Calculated properties

When MnCdGa4 (I4/mcm) is calculated with PBE, the cell parameter a is 6.318 angstrom and the cell length c is 11.10 angstrom.
We ran LDA on zinc oxide and found that its cell parameter a is 3.191 angstrom, its cell length c is 5.158 angstrom, its theoretical density is 5.941 g/cm^3, its average nearest-neighbor distance is 1.946 angstrom and its shortest Zn nearest-neighbor distance is 1.946 angstrom. Experiment gives ZnO (P63mc) a = 3.25 Å (wurtzite, bulk) and a density of 5.68 g/cm³ (zincite, specific gravity).
When ZrVC2 (C2/m) (+1.6% uniaxial strain along [100]) is calculated with r2SCAN, the cell parameter a is 10.58 angstrom, the unit-cell parameter b is 3.138 angstrom, the cell length c is 5.404 angstrom, the theoretical density is 6.233 g/cm^3, the average nearest-neighbor distance is 2.177 angstrom and the longest C bond length in the first coordination shell is 2.335 angstrom.
We ran PBEsol on orthorhombic chromium monoboride and found that its cell parameter a is 2.897 angstrom, its unit-cell parameter b is 7.778 angstrom, its cell length c is 2.897 angstrom, its theoretical density is 6.391 g/cm^3 and its average nearest-neighbor distance is 1.955 angstrom. Experimentally, it has a = 2.972, b = 7.865, c = 2.93 Å (powder, X-ray diffraction, on the paper's own axes) and a density of 6.1 g/cm³ (288 K).
We ran PBEsol on cubic GeTe (Fm-3m) and found that its cell parameter a is 5.892 angstrom, its theoretical density is 6.502 g/cm^3 and its average nearest-neighbor distance is 2.946 angstrom. In experiments on GeTe (Fm-3m), a = 6.01 Å (β, rock-salt, high-temperature phase, stable above 630-700 K) and the density is 6.16 g/cm³ (cubic, 298 K).
When TiCo (Pm-3m) is calculated with PBEsol (remark: doubtful), the cell parameter a is 2.930 angstrom, the theoretical density is 7.050 g/cm^3 and the average nearest-neighbor distance is 2.537 angstrom. Experimentally, it has a = 2.996 Å (CsCl type (B2)).
When ZrTiSiGe (Pm) (at p = 12 GPa) is calculated with PBEsol, the cell parameter a is 2.849 angstrom, the unit-cell parameter b is 3.716 angstrom, the cell length c is 5.781 angstrom, the theoretical density is 6.582 g/cm^3, the average nearest-neighbor distance is 2.591 angstrom and the minimum distance from Ge to its nearest neighbors is 2.593 angstrom.
We ran r2SCAN on ordered PbS0.75Se0.25 (C2/m) and found that its cell parameter a is 14.13 angstrom, its unit-cell parameter b is 4.260 angstrom, its cell length c is 7.377 angstrom, its theoretical density is 7.624 g/cm^3, its average nearest-neighbor distance is 2.999 angstrom and its β (conventional cell) is 100.0 deg.